{"compound": "In₃AuSb₄ (indium gold antimonide)", "space_group": "#121", "method": "rev-vdW-DF2", "D(E) averaged from about 0.2 eV below to about 0.2 eV above EF [states/eV per atom]": 0.517}
{"compound": "La₆LuScO₂ (lanthanum lutetium scandium oxide)", "space_group": "#225", "method": "MACE-MPA-0 (machine-learned potential)", "volume [Å3/atom]": 27.2}
{"compound": "SiC", "space_group": "Cmmm", "system": "at 6 GPa", "method": "rev-vdW-DF2", "volume [Å3/atom]": 13.8, "experiment": "SiC (R3m) at ambient pressure: volume = 10.33 Å³/atom (diffraction)"}
{"compound": "Sr2BiSbO6", "space_group": "R-3", "method": "PBEsol+D3(BJ)", "formation energy from the elements [eV atom⁻¹]": -2.20}
{"compound": "Mg₄SbPN₆", "space_group": "#8", "method": "PET-OMAD-S (machine-learned potential)", "formation energy from the elements [eV atom⁻¹]": -0.73}
{"compound": "rock-salt HfN", "space_group": "Fm-3m", "system": "+1.6% uniaxial strain along [111]", "method": "DFT-r2SCAN", "ρ(300 K) [uOhm cm]": 16.3, "experiment": "unstrained HfN (cubic, Fm-3m): resistivity = 33 μΩ cm (298 K)"}
{"compound": "SrCuIn₂Ge (strontium copper indium germanide)", "space_group": "#107", "method": "rev-vdW-DF2", "D(E) averaged from about 0.2 eV below to about 0.2 eV above EF [states/eV per atom]": 0.253}
{"compound": "Mo₂ZrN (molybdenum zirconium nitride)", "space_group": "#65", "system": "constrained to the Hf₂ZrN lattice", "method": "DFT-HSE06", "theoretical band-gap energy [eV]": 0.00}
{"compound": "BaSrCdBr6", "space_group": "Imm2", "method": "vdW-DF2", "theoretical band-gap energy [eV]": 1.38}
{"compound": "ZrSi₃C₄", "space_group": "#115", "method": "DFT-HSE06", "theoretical Eg (direct) [eV]": 1.742}
{"compound": "ordered CdS₀.₅Te₀.₂₅Se₀.₂₅", "space_group": "#119", "method": "TM", "theoretical band-gap energy [eV]": 0.00}
{"compound": "SrCu₂P (strontium copper phosphide)", "space_group": "#119", "method": "DFT-PBEsol", "elastic tensor component C13 [GPa]": 38.68, "elastic tensor component C33 [GPa]": 135.8, "elastic tensor component C44 [GPa]": 21.10, "Drude ħω_p (rms average over x, y and z) [eV]": 3.516, "intraband plasma frequency ωp (E ∥ ab) [eV]": 3.187, "free-carrier plasma energy in the c direction [eV]": 4.094}